Task: estimate the PET-OMat-S (machine-learned potential) result for LuFCl₂ (space group C2/c, #15) (at 8 GPa).
Answer: mean atomic volume 18 Å^3/atom

Task: estimate the hybrid DFT (HSE06) result for Mg2CuAlSe4 (space group I-42m) (+3% biaxial strain in the (100) plane).
Answer: mean atomic volume 25 Å^3/atom

Task: estimate the PET-OMat-S (machine-learned potential) result for CaNi2As2 (space group I4/mmm).
Answer: mean atomic volume 17 Å^3/atom

Q: What does PET-MAD-S 1.6+D3(BJ) (machine-learned potential) give for Mg₂Cd₄ZnSe₇ (space group R3m, #160)?
A: The mean atomic volume is 27 Å^3/atom.

Task: estimate the DFT (PBEsol) result for CaNiSn (space group P4/nmm, #129).
Answer: mean atomic volume 22 Å^3/atom

Task: estimate the TM result for TaInS₂ (space group P6̄m2, #187).
Answer: mean atomic volume 20 Å^3/atom

Task: estimate the r²SCAN0+SOC result for monoclinic WO3 (space group P21/c) (+2% uniaxial strain along [010]).
Answer: mean atomic volume 13 Å^3/atom
Measurements on unstrained WO3 (P21/c) find a volume of 13.24 Å³/atom (diffraction).

Q: What does r²SCAN+D3(BJ) give for VMoNbS₆ (space group Cm, #8)?
A: The mean atomic volume is 18 Å^3/atom.

Task: estimate the TM result for BeGeN2 (space group I-42d).
Answer: mean atomic volume 9 Å^3/atom

Task: estimate the DFT (r2SCAN) result for ordered WGe₀.₅Si₁.₅ (space group P4/nmm, #129).
Answer: mean atomic volume 14 Å^3/atom

Q: What does BEEF-vdW give for YZr₅Al₄ (space group P4/mmm, #123)?
A: The mean atomic volume is 21 Å^3/atom.

Q: What does DFT (LDA) give for hexagonal CdSe (-1% biaxial strain parallel to (101̄0))?
A: The mean atomic volume is 27 Å^3/atom.
In experiments on unstrained CdSe (P63mc), the volume is 28.05 Å³/atom (diffraction).

Q: What does rVV10 give for galena (PbS) (space group Fm3̄m, #225) (ε_[110] = +3%, uniaxial)?
A: The mean atomic volume is 28 Å^3/atom.
Experiment gives unstrained PbS (Fm-3m) a volume of 25.98 Å³/atom (200 K, diffraction).

Q: What does DFT (r2SCAN) give for BaCd₂Sb₂ (space group Fmmm, #69)?
A: The mean atomic volume is 31 Å^3/atom.

Q: What does DFT (PBEsol) give for ordered In₀.₆₂₅Ga₀.₃₇₅Sb (space group I4̄m2, #119)?
A: The mean atomic volume is 32 Å^3/atom.

Q: What does SevenNet-0 (machine-learned potential) give for tetragonal Heusler FeRh₂Sn (remark: not the ground state)?
A: The mean atomic volume is 15 Å^3/atom.